Computed values

SCC-DFTB (tight binding) predicts that hexagonal diamond silicon has a theoretical VBM–CBM gap of 1.26 eV. Experimentally, it has a band gap of 1.2 eV (4-layer polytype, optical transmission). GGA-PBEsol predicts that Nb3MoCu2Al6 [P3m1] (+4.5% shear strain between [11-20] and [0001]) has a theoretical VBM–CBM gap of 0.00 eV. HSE06 hybrid DFT gives tetragonal potassium nickel chloride (K2NiCl5) [I4mm] (in the unit cell of Rb2NiCl5) a theoretical VBM–CBM gap of 1.75 eV. N12-SX predicts that Mg2Cu3SbO6 [R-3c] (-2.4% biaxial strain in the (10-10) plane, other dimensions held) has a theoretical VBM–CBM gap of 2.77 eV. r²SCANh predicts that rhombohedral Sb2Te3 (antimony telluride) [R-3c] (uniaxially strained by -1% along [1-100]) has a theoretical VBM–CBM gap of 1.03 eV. Experimentally, unstrained Sb2Te3 (phase not stated) has a band gap of 0.3 eV (thermal gap, slowly crystallized samples; zero gap also reported). HSE06 hybrid DFT predicts that orthorhombic MnB4 (manganese tetraboride) [Immm] (uud spin arrangement) has a theoretical VBM–CBM gap of 0.00 eV. GW (G0W0 from r²SCAN) gives monoclinic PNO2F6 [C2/m] (under an applied pressure of 2 GPa) a theoretical VBM–CBM gap of 9.70 eV. GW (G0W0 from LDA) predicts that ScTaO4 [Cmmm] has a theoretical VBM–CBM gap of 4.29 eV.